Simulation summary

monoclinic ytterbium(III) oxide by the Hubbard-I limit (on PBEsol, with multiplets scaled to measurement) => Hubbard-I lanthanide valency 3, valence-band-to-4f charge-transfer energy 4.1 eV
CuTlS (P4/nmm, No. 129), compare: structure by GGA-PBEsol => V0 (PBEsol) 20.10 Å^3/atom, PBEsol formation energy -0.258 eV per atom; vs experiment: formation enthalpy = -88.31 kJ/mol, or -0.3051 eV/atom (298 K, EMF of cells with a Cu+ solid electrolyte)